DFT results

When Cu15Sn16Br in R-3m is calculated with r2SCAN+rVV10, the volume is 19.1 Å³/atom. We ran r2SCAN+rVV10 on Ag<sub>5</sub>InTe<sub>4</sub> in P-42m and found that its volume is 28.2 Å³/atom. We ran r2SCAN on Nb<sub>2</sub>SiP<sub>3</sub> in P-4m2 and found that its volume is 15.1 Å³/atom. When MgBeSnSiN<sub>4</sub> in Pc is calculated with r2SCAN, the volume is 10.8 Å³/atom. We ran r2SCAN on K<sub>2</sub>Hf<sub>4</sub>Sb<sub>4</sub>ON in P4/mmm and found that its volume is 25.7 Å³/atom. We ran r2SCAN+rVV10 on VS in Pmmn and found that its volume is 15.7 Å³/atom. When VS (P63/mmc) is measured, the volume is 14.21 Å³/atom (diffraction). We ran r2SCAN on CuGePSe in Pca2<sub>1</sub> and found that its volume is 20.3 Å³/atom. We ran r2SCAN on Be8Sn5Se10Cl16 in P-1 and found that its volume is 29.0 Å³/atom. When CaCeAlSiO<sub>6</sub> in R3 is calculated with r2SCAN+U, the volume is 10.0 Å³/atom. When Hf<sub>5</sub>N<sub>4</sub>Te<sub>3</sub> in P-6m2 is calculated with r2SCAN, the volume is 17.5 Å³/atom. We ran r2SCAN on Ir5Si4 in P-3m1 and found that its volume is 15.1 Å³/atom. When CoNiRhZn in F-43m is calculated with r2SCAN, the volume is 12.3 Å³/atom.